crystal; space group; system; method; remark; result; lab value
ordered Ga0.5Al0.5N; Cm; -; HSE06@PBE; -; "computed largest energy gap near the Fermi level 4.287 eV; computed highest occupied to lowest unoccupied eigenvalue gap 4.287 eV"; -
SnSSe; P2/m; I dopant on a Se site, on 1 of 8 sublattice sites; r²SCAN+D3(BJ); -; "computed largest energy gap near the Fermi level 0.914 eV; computed highest occupied to lowest unoccupied eigenvalue gap 0.000 eV"; SnSSe (alloy, P-3m1): band gap 1.59 eV (nanostructure, diffuse reflectance)
CdZn3S3Se; R3m; Sb substituting for Cd, 1 in 4; PBEsol; -; "computed largest energy gap near the Fermi level 1.111 eV; computed highest occupied to lowest unoccupied eigenvalue gap 0.069 eV"; -
SnSi2C3; Imm2; neutral C-on-Si antisite, cell size N_atoms = 30; HSEsol; -; "computed largest energy gap near the Fermi level 1.738 eV; computed highest occupied to lowest unoccupied eigenvalue gap 1.738 eV"; -
ordered GaP0.5As0.5; R3m; -; WC; -; "computed largest energy gap near the Fermi level 0.969 eV; computed highest occupied to lowest unoccupied eigenvalue gap 0.969 eV"; GaP0.5As0.5 (alloy, F-43m): band gap 2.0 eV (300 K)
ordered Sn0.5Si0.5O2; Pc; neutral vacancy on the O sublattice (site 2 of 4), cell size N_atoms = 24; PBEsol; -; "computed largest energy gap near the Fermi level 2.976 eV; computed highest occupied to lowest unoccupied eigenvalue gap 2.976 eV"; -
ordered Ga0.6Al0.4P0.6As0.4; Cm; In dopant on a Ga site (next to 4 As), on 1 of 9 sublattice sites; PBE+D3(BJ); -; "computed largest energy gap near the Fermi level 1.133 eV; computed highest occupied to lowest unoccupied eigenvalue gap 1.133 eV"; -
BaSr2Ti3O9; P-3m1; -; HSE06; -; "computed largest energy gap near the Fermi level 3.255 eV; computed highest occupied to lowest unoccupied eigenvalue gap 3.255 eV"; -
ordered Sn1.5Ge0.5SiN4; Imm2; -; PBEsol; -; "computed largest energy gap near the Fermi level 0.863 eV; computed highest occupied to lowest unoccupied eigenvalue gap 0.863 eV"; -
Be2SiGeAs4; I-4; Sb substituting for Si, 1 in 5; PBE; doubtful: the moment doesn't fit the electron count, so bands are partly filled on this k-mesh; "computed largest energy gap near the Fermi level 0.575 eV; computed highest occupied to lowest unoccupied eigenvalue gap 0.000 eV"; -
YSc2In2N5; Imm2; C dopant on a N site (site 1 of 5), on 1 of 15 sublattice sites; HSE06; doubtful; computed largest energy gap near the Fermi level 0.691 eV; -
ordered Ga0.75Al0.25N; Cm; neutral vacancy on the N sublattice (site 3 of 4), cell size N_atoms = 32; r²SCAN+D3(BJ); -; "computed largest energy gap near the Fermi level 2.220 eV; computed highest occupied to lowest unoccupied eigenvalue gap 0.000 eV"; Ga0.75Al0.25N (alloy, amorphous): optical gap 4.1 eV (film, from transmission cutoff near 300 nm, UV-visible transmission)